DFT results

## 1T-NbSe₂ in P3̄m1, substitutional Y impurity at the Nb site, 1 in every 9 substituted
optB86b-vdW results
average DOS within approximately ±0.4 eV of the Fermi level: 0.548 states/eV per atom

## SnGe₄Si in Cm, (010) slab, d_slab = 8.2 Å, hydrogen termination
PBEsol+D3 results
remark: doubtful: it includes the strain energy of another functional's geometry
surface formation energy with respect to the bulk and H₂ molecules: 0.313 J m⁻²

## Nb₆MoRu in I4/mmm, (100) slab, 11.3 Å thick film
vdW-DF3-opt1 results
vacuum work function: 4.55 eV

## Mn8Al7As in Cmmm, middle pair
HISS results
average DOS within approximately ±0.4 eV of the Fermi level: 0.341 states/eV per atom
spin polarization ratio near the Fermi energy: -45.46 %
cell spin magnetic moment: 59.35 μ_B
maximum site-projected spin moment: 3.977 μ_B

## Al₇P₆As in Imm2, substitutional Sn impurity at the Al site (site 1 of 4), 1 in every 14 substituted
DFT-LDA results
remark: doubtful: it includes the strain energy of another functional's geometry
ΔE_sub: 1.91 eV

## Ti₆InGaSe in F4̄3m
MACE-MPA-0+D3(BJ) (machine-learned potential) results
formation enthalpy: -0.29 eV per atom

## V₄SnC₂Se in P6̄m2, (112̄0) slab, 7.7 Å thick film
r2SCAN meta-GGA results
specific surface energy: 1.89 J m⁻²

## ZrCo4Ge6 in I-42m, (001) surface, 4.3 Å film
DFT-LDA results
computed electronic band gap: 0.00 eV

## monoclinic ZrO₂, substitutional vanadium impurity at the Zr site, 1 in every 8 substituted
SCAN results
remark: doubtful
computed largest energy gap near the Fermi level: 1.541 eV
observed: undoped ZrO2 (P21/c): band gap = 5.5 eV

## Mn₂RuAl₅ in Imm2
PET-OMat-S (machine-learned potential) results
formation enthalpy: -0.37 eV per atom

## CrTe₂I in C2/m, 2D sheet, 1-layer slab
HSE06+D3(BJ) results
remark: doubtful: it includes the strain energy of another functional's geometry
formation enthalpy: -0.42 eV per atom

## Li₂NbO₃ in C2/m, (010) slab, 13.2 Å thick film
HSE06 hybrid DFT results
EA: 2.57 eV

## Al₃B₂As₅ in R3m, neutral B-site vacancy (site 1 of 2), 70-atom supercell, elemental reference states
HSE06 hybrid DFT results
remark: doubtful: it includes the strain energy of another functional's geometry
formation energy E_f: 1.61 eV

## inverse perovskite Ba₃PbO in Pm3̄m
N12 results
V/N: 32.5 Å³/atom
observed: volume = 32.54 Å³/atom (diffraction)

## YSeO3F in P21/m, (010) surface, 3.5 Å film
HISS results
computed direct band gap: 6.342 eV

## RhAl₈ in I4/mmm, (100) slab, 4.2 Å thick film
r2SCAN+SOC results
vacuum work function: 4.30 eV

## MgCd2SeTe2 in Imm2
r2SCAN meta-GGA results
unit-cell parameter a: 4.517 Å
lattice constant b: 4.525 Å
cell length c: 18.95 Å

## Al₂Ga₃P₂As₃ in Cm
r2SCAN meta-GGA results
V/N: 21.8 Å³/atom

## LaRhPdGa2 in I-4m2, Ge substituting for Ga, 1 in 10
r2SCAN+SOC results
average DOS within approximately ±0.4 eV of the Fermi level: 0.594 states/eV per atom

## VWMoRu in F-43m, (110) surface, 10.8 Å film
r2SCAN meta-GGA results
average nearest-neighbor distance: 2.583 Å
height difference between the highest and lowest nuclei in the film: 8.646 Å
separation of the closest pair of atoms: 2.502 Å

## Ti₆RhCu in I4/mmm, (100) slab, 4.3 Å thick film
DFT (PBEsol) results
specific surface energy: 1.97 J m⁻²

## NbW2AlN4 in P3m1, (11-20) surface, 6.0 Å film
HSE06 hybrid DFT results
computed electronic band gap: 0.38 eV

## Mo₄Te₅Se₂S, 2D sheet
HSE06 hybrid DFT results
computed electronic band gap: 1.69 eV

## alpha-BeBr₂, substitutional Se impurity at the Br site, x_Se = 25%
rev-vdW-DF2 results
cell spin magnetic moment: 1 μ_B
maximum site-projected spin moment: 0.453 μ_B

## Ta₃W₄Cr in P4/mmm, substitutional Mo impurity at the Cr site, 1 in every 4 substituted
HISS results
average DOS within approximately ±0.4 eV of the Fermi level: 0.477 states/eV per atom

## Ag₄Ga₄Se₃S₅ in P1
PBEsol+D3 results
remark: doubtful: it includes the strain energy of another functional's geometry
formation energy referenced to the Pna21 phases of AgGaS₂ and AgGaSe₂: 3.152 meV per atom

## YIrO4 in P21/c
SevenNet-0 (machine-learned potential) results
V/N: 12.4 Å³/atom

## Au₂AgIn in I4̄m2, (100) slab, 10.2 Å thick film
DFT-LDA results
vacuum work function: 4.78 eV

## L12 TiPt3 in Pm-3m, Sc substituting for Pt, 1 in 24
r2SCAN meta-GGA results
ΔE_sub: -0.03 eV

## Mg2LaPt in Cmcm, In substituting for Mg, 1 in 12
r2SCAN meta-GGA results
average DOS within approximately ±0.4 eV of the Fermi level: 0.512 states/eV per atom

## Cd₄Se₃Te in P4̄m2, neutral Te-site vacancy, 32-atom supercell, elemental reference states
r2SCAN meta-GGA results
formation energy E_f: 2.86 eV

## Ta₃ReSe₈ in Imm2
rev-vdW-DF2 results
remark: doubtful: it includes the strain energy of another functional's geometry
formation enthalpy: -0.72 eV per atom